BiIn₂AgSe₂ (I4̄m2, no. 119) by B1WC -> theoretical band gap 0.00 eV
ordered Ge₀.₅Sn₀.₅NbC (I4̄m2, no. 119) by HSE06 -> theoretical band gap 0.00 eV
chalcopyrite ZnSnN2 (I-42d) by HSE06 -> theoretical band gap 1.17 eV
ordered Sr₀.₅Ca₀.₅MoO₄ (I4̄, no. 82) by r²SCAN -> theoretical band gap 3.94 eV
AlNiLa₂O₆ (R3̄, no. 148), AFM stacking of FM (101̄0) layers by HSE06 -> theoretical band gap 2.40 eV
Au4Cu3 (Immm) by HSEsol -> theoretical band gap 0.00 eV
CuMnYAs₂ (I4̄m2, no. 119), same cell size and shape as YMnCuP₂ by r²SCAN (remark: doubtful: it relaxed to a cell whose proportions differ from the given one's by over 8%) -> theoretical band gap 0.00 eV
SnTa₂O₆ (C2/m, no. 12), (001)-plane biaxial strain: -2.4% by r2SCAN+rVV10 -> theoretical band gap 2.54 eV
C₁₆H₈F₂N₂O₂ (P2₁/c, no. 14) by HSE06+D3(BJ) -> theoretical band gap 1.59 eV [lab value: C16H8F2N2O2 (P21/c): optical gap 1.66 eV (film, 20 nm, UV-vis absorption)]
ordered CuAl₀.₂₅Ga₀.₇₅Te₂ (P1, no. 1) by HSE06 -> theoretical band gap 1.07 eV [lab value: CuAl0.25Ga0.75Te2 (alloy, I-42d): band gap 1.34 eV (nanostructure)]
MnNbTa (Imma, no. 74), AFM stacking of FM (100) layers by PBEsol -> theoretical band gap 0.00 eV
AlGa₅N₃P₃ (P3m1, no. 156), same cell size and shape as Ga₅AlN₃As₃ by HSE12s -> theoretical band gap 0.00 eV
Hf3TiTa4Si4 (Amm2) by HSEsol -> theoretical band gap 0.00 eV
Pd₃SeS₅ (R3, no. 146), (0001)-plane biaxial strain: +2% by rev-vdW-DF2 -> theoretical band gap 0.00 eV
BiPtSe (Pmn2₁, no. 31), [001], [100] shear strain component = +2.25% by HSE06 -> theoretical band gap 0.00 eV [lab value: unstrained BiPtSe (pyrite type): band gap 0 eV (a metal, no gap)]
RhPdO2 (R-3m), -2.4% uniaxial strain along [0001], other dimensions held by HSE06 -> theoretical band gap 0.00 eV [lab value: unstrained RhPdO2 (R-3m): band gap 0 eV (metallic, no gap)]
NiC₂N₂SeS (Cm, no. 8), ↑↑ spin arrangement by GW (G₀W₀@r2SCAN) (remark: doubtful) -> theoretical band gap 2.72 eV
W2MoO6 (P-31m) by HSE06 -> theoretical band gap 0.00 eV
Mg₃P₂ (C2/m, no. 12) by PBEsol -> theoretical band gap 1.31 eV [lab value: Mg3P2 (Ia-3): band gap 1.6 eV (approximate value)]
WTiS₂Se₂ (P3̄m1, no. 164) by HSE03 -> theoretical band gap 0.00 eV
C₃H₉ClGe (P2₁/m, no. 11), same cell size and shape as C₃H₉ClSi by rVV10 -> theoretical band gap 5.11 eV
ZnV₄C₂As (P6̄m2, no. 187), uniaxial strain ∥ [112̄0]: -1.5% by HSE06 -> theoretical band gap 0.00 eV
Cd₂Pb₃S₂Te₃ (Cm, no. 8) by evGW@r2SCAN -> theoretical band gap 0.63 eV
cyclohexasulfur (S), under 1 GPa pressure by GW (G₀W₀@r2SCAN) -> theoretical band gap 3.71 eV [lab value: S (native sulfur, Fddd) at ambient pressure: band gap 2.6 eV (approximate)]